First-principles data

Formula & Symmetry & Case & Theory & Remark & Volume [Å^3/atom] & measured \\
\hline
In$_4$As$_3$P & P$\bar{4}$3m, no. 215 & +2.4% isotropic strain within the (001) plane & GFN1-xTB (tight binding) & - & 28.0 & - \\
CsRbI8 & Pc & -2% biaxial strain in the (001) plane & DFT-PBE & - & 50.8 & - \\
GaAl$_2$AsSb$_2$ & P3m1, no. 156 & -2% isotropic strain within the (11$\bar{2}$0) plane & DFT-PBE & - & 27.1 & - \\
BaZrO3 & P63/mmc & - & DFT-PBEsol & - & 15.2 & BaZrO3 (Pm-3m): volume = 14.73 Å³/atom (diffraction) \\
W$_2$SSe$_3$ & P$\bar{3}$m1, no. 164 & - & PET-OMat-S+D3(BJ) (machine-learned potential) & - & 19.4 & - \\
ZrGeSi$_4$N$_8$ & Pm, no. 6 & [001] axis strained uniaxially by +1% & GFN1-xTB (tight binding) & - & 12.0 & - \\
NaScMn2O6 & I-42m & - & MACE-MPA-0 (machine-learned potential) & not the ground state & 10.4 & - \\
rutile VO$_2$ & P4$_2$/mnm, no. 136 & +2.4% isotropic strain within the (001) plane & MACE-MPA-0 (machine-learned potential) & - & 10.6 & unstrained VO2 (P42/mnm): volume = 9.77 Å³/atom (diffraction) \\
L12 Ni$_3$Fe & - & - & PW91 & - & 11.1 & volume = 11.14 Å³/atom (diffraction) \\
Ti$_2$HfCN$_2$ & I4/mmm, no. 139 & - & DFT-PBE & - & 10.7 & - \\
KBe$_2$BO$_3$F$_2$ & R32, no. 155 & - & DFT-PBEsol & - & 11.8 & volume = 11.78 Å³/atom (diffraction) \\
Fe$_2$SeTe & C222, no. 21 & - & DFT-PBEsol & - & 21.7 & - \\
Co3NiFe4 & Im-3m & - & EAM (force field) & - & 11.4 & - \\
YSc$_2$In$_2$N$_5$ & R3m, no. 160 & +2% isotropic strain within the (0001) plane & DFT-PBEsol & - & 12.7 & - \\
B2 AuMg & Pm-3m & - & BLYP & - & 18.5 & volume = 17.48 Å³/atom (diffraction) \\
PbTa$_2$O$_6$ & Pnma, no. 62 & [001] axis strained uniaxially by +0.8% & PET-OMAD-S (machine-learned potential) & - & 13.4 & - \\
MoOS & Cmmm, no. 65 & - & DFT-PBE & - & 14.5 & - \\
Ge2Sb2Se2Te3 & Cm & +3% biaxial strain in the (001) plane & DFT-PBE & - & 32.5 & - \\
Tl2SnPbI6 & P4/m & - & DFT-PBEsol & - & 43.1 & - \\
TaNbN$_2$ & Pmma, no. 51 & [010] axis strained uniaxially by +0.5% & DFT-r2SCAN & - & 10.7 & - \\
GeS & R3m & -1.5% biaxial strain in the (0001) plane & DFT-PBE & - & 20.9 & unstrained GeS (Pnma): volume = 20.48 Å³/atom (diffraction) \\
In$_3$GaAsSb$_3$ & Pmm2, no. 25 & - & DFT-PBEsol & - & 31.5 & - \\
Ba$_2$YGaS$_5$ & Cmc2$_1$, no. 36 & -1% isotropic strain within the (010) plane & MACE-MPA-0+D3(BJ) (machine-learned potential) & - & 25.8 & - \\
Ta$_4$WTiC$_6$ & C2/m, no. 12 & - & DFT-r2SCAN & - & 10.9 & - \\